DFT results

GaScN₂ (R-3m, rhombohedral) was studied in PW91, where its cell volume per atom equals 10.6 Å^3/atom.

Within DFT-PBE, MnGa2Se4 (I-42m) is found to have a cell volume per atom of 25.5 Å^3/atom. In experiments on MnGa2Se4 (I-4), the volume is 24.76 Å³/atom (diffraction).

MoW₃Se₈ (Pmm2, orthorhombic) (-2% (010) biaxial strain) was studied in PBE+D3(BJ), where its cell volume per atom equals 19.1 Å^3/atom.

Within SevenNet-0+D3(BJ) (machine-learned potential), BaNiO3-type TiBaS₃ (uniaxially strained by +0.5% along [1-100]) is found to have a cell volume per atom of 22.4 Å^3/atom. When unstrained TiBaS3 (P63/mmc) is measured, the volume is 22.92 Å³/atom (diffraction).

Within MACE-MPA-0 (machine-learned potential), HfNiSi2 (Pmn21) is found to have a cell volume per atom of 14.0 Å^3/atom.

Within PET-MAD-S 1.6 (machine-learned potential), β-CdP2 (P43212) is found to have a cell volume per atom of 23.4 Å^3/atom. In experiments on it, the volume is 23.04 Å³/atom (diffraction).

Within DFT-PBEsol, Ga₃AsSb₂ (Cm, monoclinic) (ordered variant in Imm2) is found to have a cell volume per atom of 26.6 Å^3/atom.

VMo₂WS₈ (Imm2, orthorhombic) was studied in DFT (LDA), where its cell volume per atom equals 16.6 Å^3/atom.

Within DFT-PBEsol, Ag₂MgSiS₄ (I-4, tetragonal) (+3% (001) biaxial strain) is found to have a cell volume per atom of 21.3 Å^3/atom.

Within DFT-PBE, SnSiO₄ (C2, monoclinic) (uniaxially strained by -2% along [001]) is found to have a cell volume per atom of 18.4 Å^3/atom.

Within DFT-r2SCAN, AgPdAu₂ (F-43m, cubic) is found to have a cell volume per atom of 16.9 Å^3/atom.

Y₂ScLaO₆ (R3, rhombohedral) was studied in DFT (LDA), where its cell volume per atom equals 13.8 Å^3/atom.

VTi₂Hf₂N₅ (R3m, rhombohedral) was studied in SevenNet-0 (machine-learned potential), where its cell volume per atom equals 10.4 Å^3/atom.

La4MgOS6 (P63mc) was studied in DFT-r2SCAN, where its cell volume per atom equals 22.4 Å^3/atom.

HgPbS₂ (P3m1, trigonal) was studied in DFT-PBE, where its cell volume per atom equals 31.4 Å^3/atom.

TiO₂(B) (C2/m, monoclinic) (-3% (001) biaxial strain) was studied in PET-OMat-S (machine-learned potential), where its cell volume per atom equals 11.9 Å^3/atom. In the lab, unstrained TiO2 (P42/mnm) shows a volume of 10.40 Å³/atom (diffraction).

Within DFT-PBEsol, Zn₃HgS₄ (Pm, monoclinic) (at 4.5 gigapascals) is found to have a cell volume per atom of 19.6 Å^3/atom.

Within GFN1-xTB (tight binding), AlGa₂As₃ (P3m1, trigonal) is found to have a cell volume per atom of 23.2 Å^3/atom.

Within r2SCAN+rVV10, 2H-MoTe2 (P63/mmc) (+1.2% uniaxial strain along [1-100]) is found to have a cell volume per atom of 25.9 Å^3/atom. When unstrained MoTe2 (P63/mmc) is measured, the volume is 24.96 Å³/atom (diffraction).

AlPS4 (I-4) was studied in optB88-vdW, where its cell volume per atom equals 22.2 Å^3/atom. Experimentally, AlPS4 (P222) has a volume of 23.99 Å³/atom (diffraction).

CoRuGeSi (P4mm) (-2% biaxial strain in the (110) plane) was studied in DFT (LDA), where its cell volume per atom equals 12.1 Å^3/atom.

Ti₃SrBa₂O₉ (P3m1, trigonal) (+0.75% (001) biaxial strain) was studied in MACE-MPA-0 (machine-learned potential) (remark: doubtful: the cells may differ in a second way, such as a distortion that only some of them made, so their differences needn't come from the stated change), where its cell volume per atom equals 13.3 Å^3/atom.

GaAlAs2 (Pmn21) was studied in GFN1-xTB (tight binding), where its cell volume per atom equals 22.8 Å^3/atom.

Hf3Si3N8 (R-3m) was studied in DFT-PBEsol, where its cell volume per atom equals 10.7 Å^3/atom.